Calculated properties

When intermetallic Sc4PdPt (Pmc2_1) is calculated with r2SCAN, the compression modulus is 89 GPa.

We ran HSE06 on Zn2SiO4-III (Pnma) and found that its calculated bandgap is 4.71 eV. As measured, Zn2SiO4 (willemite, R-3) has a band gap of 5.4 eV.

When cubic aluminum monophosphide is calculated with r2SCAN+rVV10, the formation energy per atom is -0.73 eV/atom. Experimentally, AlP (F-43m) has a formation enthalpy of -166.5 kJ/mol (single crystal, 298 K).

We ran r2SCAN+U on AlGeTaO6 (P2/c) and found that its formation energy per atom is -2.78 eV/atom.

We ran r2SCAN+D4 on the (111) surface of Li2CdGe (Fm-3m) and found that its surface energy γ is 0.69 J/m2.

We ran HSEsol on luzonite Cu3AsS4 and found that its calculated smallest valence-to-conduction band separation at the same k-point is 1.24 eV, its calculated band gap with SOC is 1.11 eV, its D_calc is 4.61 g/cm3 and its decomposition energy ΔEd (compound minus competing phases) is -33 meV/atom. Experiment gives Cu3AsS4 (I-42m) a band gap of 1.2 eV and a density of 4.4 g/cm³ (luzonite).

When the lanthanum cobalt arsenide LaCo2As3 (Pbcm) is calculated with r2SCAN+rVV10, the magnetic moment is 0.00 Bohr magnetons per atom.

When intermetallic MnFeSn (Pnma) is calculated with r2SCAN, the atomic volume is 16.2 Å³/atom.

We ran r2SCAN+rVV10 on the potassium silver gold telluride K2Ag3AuTe3 (C2/m) and found that its formation energy per atom is -0.51 eV/atom.

When MgVO2 (Fd-3m) is calculated with r2SCAN, the atomic volume is 9.6 Å³/atom.

When the strontium iron oxide SrFe4O7 (P-31c) is calculated with r2SCANh, the calculated smallest valence-to-conduction band separation at the same k-point is 2.83 eV, the D_calc is 4.60 g/cm3 and the decomposition energy ΔEd (compound minus competing phases) is 11 meV/atom.

We ran r2SCAN on the chromium ruthenium nitride Cr3RuN (Pm-3m) and found that its formation energy per atom is -0.15 eV/atom.